{"compound": "cubic cesium potassium antimonide", "system": "As_Sb, 1 in 8", "method": "SOGGA", "substitution energy [eV]": 0.5}
{"compound": "Sn2Cd2As3P", "space_group": "Fmm2, #42", "method": "MS-PBEl", "volume [Å³/atom]": 28}
{"compound": "Al2Ga2PSb3 (010)", "space_group": "Cm, #8", "system": "10.5 Å film", "method": "TASK", "theoretical electronic band gap [eV]": 1.2}
{"compound": "BeO (beryllium oxide)", "space_group": "P63/m, #176", "system": "(0001)-oriented surface, 8.3 Å film", "method": "DFT-LDA", "theoretical lowest direct bandgap [eV]": 6.018, "experimental value": "bulk BeO (P63mc): band gap = 10.6 eV"}
{"compound": "CsKTe", "space_group": "P4/nmm", "method": "r²SCAN", "volume [Å³/atom]": 48}
{"compound": "Bi2Rb3Cs3", "system": "thin (11-20)-oriented layer, about 10 Å thick, with K for the outermost Cs", "method": "GGA-PBEsol", "average nearest-neighbour interatomic distance [Å]": 3.698, "thickness between the outermost atoms [Å]": 7.230, "nearest-neighbor distance between a substituted site and the rest of the film [Å]": 3.633}
{"compound": "Al3Pt2Sr2", "space_group": "C2/m, #12", "method": "GGA-PBEsol", "heat of formation [eV per atom]": -0.8}
{"compound": "Cu2NiBa", "space_group": "R-3m, #166", "method": "PET-OMat-S (machine-learned potential)", "softest optical mode frequency at q = 0 (negative if unstable) [cm^-1]": 48.12}
{"compound": "Cu4Pd5W (110)", "space_group": "P4/mmm, #123", "system": "5.9 Å film", "method": "HSE", "theoretical electronic band gap [eV]": 0.0}
{"compound": "ZnSn6CdO8", "space_group": "Pm, #6", "method": "HSE06+D3(BJ)", "near-Fermi-level density of states (DOS, window half-width ≈ 0.4 eV) [states/eV per atom]": 0.101}
{"compound": "CoRuMo2Ta4", "space_group": "R-3m, #166", "method": "GGA-PBEsol", "near-Fermi-level density of states (DOS, window half-width ≈ 0.4 eV) [states/eV per atom]": 0.516, "spin polarization around the Fermi energy [%]": 26.00, "maximum atom-resolved spin moment [Bohr magnetons]": 1.050}
{"compound": "Fe4NbHf5", "space_group": "P4/mmm, #123", "method": "GGA-PBEsol", "softest optical mode frequency at q = 0 (negative if unstable) [cm^-1]": 44.52}
{"compound": "InFe2Hf3", "space_group": "P4/mmm, #123", "method": "GGA-PBEsol", "a-axis lattice constant [Å]": 3.042, "c [Å]": 11.06}
{"compound": "Nb4AuAlC2", "space_group": "P-6m2", "method": "WC", "theoretical electronic band gap [eV]": 0.0}
{"compound": "In2Al", "space_group": "Fddd", "system": "neutral Al-on-In antisite (13-fold site), 36-atom cell", "method": "r²SCAN", "average nearest-neighbor outward relaxation at the defect site [Å]": -0.065, "maximum change in position of a host atom [Å]": 0.246}
{"compound": "ZnNb2Hf2 (110)", "space_group": "I4/mmm, #139", "system": "4.7 Å film", "method": "GGA-PBEsol", "near-Fermi-level density of states (DOS, window half-width ≈ 0.2 eV) [states/eV per atom]": 1.055}
{"compound": "SrBa2SeO6", "space_group": "Fm-3m, #225", "method": "HSE", "theoretical lowest direct bandgap [eV]": 4.768}
{"compound": "Nb2YB6 (10-10)", "space_group": "P6/mmm, #191", "system": "9.4 Å film", "method": "HISS", "work function φ [eV]": 5.2}
{"compound": "Al2CuCo2", "space_group": "I4/mmm, #139", "method": "vdW-DF2", "theoretical electronic band gap [eV]": 0.0}
{"compound": "InGeTe3", "system": "sheet", "method": "TM", "theoretical width of the largest electronic gap close to EF [eV]": 1.160, "theoretical occupied-unoccupied gap [eV]": 1.160}
{"compound": "CsAcTe2", "space_group": "R-3m", "system": "(11-20) surface, 4.8 Å film", "method": "GGA-PBEsol", "specific surface energy [J/m²]": 0.4}
{"compound": "CrRuO4 (100)", "space_group": "Cmmm, #65", "system": "12.6 Å film", "method": "r²SCAN", "remark": "doubtful", "work function φ [eV]": 6.2}
{"compound": "Na3BrI2", "space_group": "I4/mmm", "system": "(110) surface, 12.6 Å film", "method": "HSE", "average nearest-neighbour interatomic distance [Å]": 3.038, "vertical distance between the film's topmost and bottommost nuclei [Å]": 9.885, "minimum interatomic distance [Å]": 2.926}
{"compound": "Hf3S3Se2Te", "space_group": "P3m1, #156", "system": "As_Te, 1 in 4", "method": "HSE06+D3(BJ)", "remark": "doubtful", "substitution energy [eV]": 1.2}
{"compound": "Mg3WRh4", "space_group": "I4/mmm", "system": "neutral Rh-on-W antisite, 32-atom cell, from the pure elements", "method": "r2SCAN+SOC", "remark": "doubtful: it includes the strain energy of another functional's geometry", "formation energy E_f [eV]": 0.9}
{"compound": "Nb2Hf2CN3 (110)", "space_group": "P2/m, #10", "system": "5.3 Å film", "method": "HISS", "remark": "doubtful", "work function φ [eV]": 3.7}
{"compound": "BaPbF6", "space_group": "R-3m", "system": "O substituting for F, 4.17% O", "method": "GGA-PBEsol", "total spin moment ms of the cell [Bohr magnetons]": 1, "maximum atom-resolved spin moment [Bohr magnetons]": 0.865}
{"compound": "PtNa2I6", "space_group": "R-3, #148", "system": "isolated sheet, 1 layer", "method": "DFT-LDA", "electron affinity [eV]": 5.1}
{"compound": "AlAuTi", "space_group": "I4mm, #107", "method": "OFR2", "near-Fermi-level density of states (DOS, window half-width ≈ 0.4 eV) [states/eV per atom]": 0.595}
{"compound": "CuBaPS4", "space_group": "I-4, #82", "system": "Ni_Cu, 1 in 4", "method": "r²SCAN", "total spin moment ms of the cell [Bohr magnetons]": 1, "maximum atom-resolved spin moment [Bohr magnetons]": 0.785}
{"compound": "CuLiNaAs", "space_group": "Ama2, #40", "method": "HSEsol", "theoretical electronic band gap [eV]": 0.9}
{"compound": "Y2C", "space_group": "Fd-3m", "system": "(001) surface, 5.1 Å film", "method": "r2SCAN+SOC", "work function φ [eV]": 2.8, "experimental value": "Y2C (R-3m): work function = 2.9 eV (polycrystal, photoelectron spectroscopy)"}